* ZnIn2SnP4 (I-42m, No. 121): DFT (r2SCAN) volume 24.2 Å³ per atom
* Ca2HoTaO6 (P21/c): DFT (r2SCAN) volume 13.0 Å³ per atom
* BaAuO2 (C2/m): DFT (r2SCAN) volume 18.1 Å³ per atom
* Hf4InN (P2/m, No. 10): DFT (r2SCAN) volume 18.7 Å³ per atom
* CaBeSiO4 (Cm, No. 8): DFT (r2SCAN) volume 11.7 Å³ per atom
* C9H11NOS (P-1, No. 2): r2SCAN+rVV10 volume 9.3 Å³ per atom; vs measured: volume 10.15 Å³/atom (296 K, diffraction)
* Mg2Ag4Sn (Immm, No. 71): DFT (r2SCAN) volume 19.8 Å³ per atom
* C5H10N2O6 (P2_1, No. 4): r2SCAN+rVV10 volume 8.5 Å³ per atom; vs measured: volume 9.01 Å³/atom (80 K, diffraction)
* Sc2NiAl4Ge2 (I4/mmm, No. 139): DFT (r2SCAN) volume 16.9 Å³ per atom
* Ba2Pd8As (Amm2, No. 38): DFT (r2SCAN) volume 19.9 Å³ per atom
* Sc14ZrNb (Amm2): DFT (r2SCAN) volume 24.2 Å³ per atom
* Na3TeF (Pm-3m, No. 221): DFT (r2SCAN) volume 20.3 Å³ per atom
* YNi2Al5 (I4/mmm, No. 139): DFT (r2SCAN) volume 15.5 Å³ per atom
* La5Rh2Ag2 (Cmce, No. 64): DFT (r2SCAN) volume 27.7 Å³ per atom
* SrScPd2Al4 (Amm2, No. 38): DFT (r2SCAN) volume 19.3 Å³ per atom
* CoF2 (Pnma, No. 62): r2SCAN+U volume 12.0 Å³ per atom; vs measured: CoF2 (P42/mnm): volume 11.68 Å³/atom (diffraction)
* SrEuH2Cl2 (P4mm): DFT (r2SCAN) volume 19.1 Å³ per atom
* MnFe4B2P (I4/mcm, No. 140): DFT (r2SCAN) volume 9.8 Å³ per atom
* Li2AcPuO6 (R-3): r2SCAN+U volume 13.9 Å³ per atom
* FeIn2Te4 (I-42m, No. 121): r2SCAN+rVV10 volume 33.7 Å³ per atom
* ordered Hf0.25Zr0.75V2 (R3m, No. 160): DFT (r2SCAN) volume 17.0 Å³ per atom
* ordered In2.5Ga0.5Bi (Pbam, No. 55): r2SCAN+rVV10 volume 26.6 Å³ per atom
* MgMn2(PO4)2 (Amm2, No. 38): r2SCAN+U volume 11.4 Å³ per atom
* CsAgHg2Cl6 (C2/c, No. 15): r2SCAN+rVV10 volume 29.9 Å³ per atom